Crystal  Symmetry  Case  experimental value  Theory  Remark  Volume [Å³/atom]
Zr₂NbNi₂  Immm  -  -  PBEsol  -  16.8
CoSn2  Fm-3m  -  CoSn2 (I4/mcm): volume 18.42 Å³/atom (diffraction)  optB88-vdW  -  20.9
Fe₃Co₂Ni  P2/m  -  -  HSE03  doubtful: the cell isn't fully relaxed  12.0
Ti4CuHg3  I4/mmm  -  -  PBEsol  -  16.9
Zr₂Ir₃Cd₂  R3̄m  ε_[11̄00] = +1.2%, uniaxial  -  PBEsol  -  18.5
YCd₂  P6/mmm  -  YCd2 (P-3m1): volume 24.09 Å³/atom (diffraction)  LDA  -  22.6
MgCuAl  P6̄2m  -  -  PBEsol  -  16.1
AuCuCoSn  P3m1  at 5 GPa  -  vdW-DF3-opt1  -  16.1